Task: estimate the G0W0 from r2SCAN, plus r2SCAN's shift by spin-orbit coupling result for trigonal ZrSeS (space group P3m1) (r2SCAN+rVV10 optimized structure).
Answer: calculated smallest direct band-gap energy E<sub>g</sub>,dir 2.14 eV

Q: What does r²SCAN give for orthorhombic Nd<sub>2</sub>Te<sub>3</sub> (space group Pnma)?
A: The a-axis lattice constant is 12.345 Å, the unit-cell parameter b is 4.435 Å and the lattice constant c is 12.081 Å.
Experimentally, it has a = 12.186, b = 4.387, c = 11.869 Å (153 K, diffraction, on the paper's own axes).

Task: estimate the rVV10 result for yellow-phase CsSnI3 (space group Pnma).
Answer: volume 44.1 Å³/atom
Measurements on it find a volume of 43.59 Å³/atom (300 K, diffraction).

Q: What does HSEsol give for AlSb (space group F-43m)?
A: The electronic contribution to the dielectric constant is 9.98.
In the lab, it shows an electronic permittivity of 10.24 (300 K).

Task: estimate the GGA-PBEsol result for thortveitite-type Mn<sub>2</sub>P<sub>2</sub>O<sub>7</sub> (remark: of the electrons alone, at long wavelengths).
Answer: refractive index n 1.89 and birefringence 0.0608
In the lab, Mn2P2O7 (C2/m) shows a refractive index of 1.695 (at 589 nm).

Q: What does revPBE give for cubic TlI?
A: The calculated smallest direct band-gap energy E<sub>g</sub>,dir is 2.34 eV.
Measurements on TlI (Cmcm) find a band gap of 2.8 eV.

Task: estimate the vdW-DF3-opt2 result for ThSi (space group Pnma).
Answer: volume 24.0 Å³/atom
In the lab, it shows a volume of 24.08 Å³/atom (diffraction).

Q: What does LDA give for Ni<sub>3</sub>(BO<sub>3</sub>)<sub>2</sub> kotoite?
A: The a-axis lattice constant is 4.361 Å, the unit-cell parameter b is 5.289 Å and the lattice constant c is 8.116 Å.
As measured, it has a = 4.459, b = 5.396, c = 8.297 Å (diffraction, on the paper's own axes).

Task: estimate the PBE+D3 result for tetragonal SnF<sub>4</sub> (space group I4/mmm).
Answer: calculated smallest direct band-gap energy E<sub>g</sub>,dir 3.45 eV

Task: estimate the vdW-DF2 result for AlTi4N3 (space group P63/mmc) (remark: without LO-TO splitting).
Answer: highest optical phonon frequency at Γ 557 cm^-1
Experiment gives AlTi4N3 (P63/mmc) a highest zone-centre phonon of 592 cm⁻¹ (300 K, Raman scattering).

Q: What does r2SCAN+D3 give for CsCl-type CsI (space group Pm-3m)?
A: The shear modulus (isotropic average) is 8.42 GPa, the isotropic modulus of elasticity E is 20.9 GPa, the isotropic Poisson's ratio is 0.240, the elastic stiffness c11 is 25.6 GPa, the elastic stiffness c12 is 7.2 GPa and the elastic stiffness c13 is 7.2 GPa.
As measured, it has a shear modulus of 7.1 GPa (cubic, 293 K, polycrystal average from single-crystal data), a Young's modulus of 18 GPa (cubic, 293 K, polycrystal average from single-crystal data), a Poisson's ratio of 0.27 (cubic, 293 K, polycrystalline average calculated from single-crystal elastic data), a C11 of 24.6 GPa (300 K) and a C12 of 6.6 GPa (cubic, single crystal, 298 K).

Q: What does vdW-DF3-opt2 give for TmNi2B2C (space group I4/mmm, No. 139) (remark: 4f moments left out)?
A: The net magnetization is 0.00 μ_B/atom.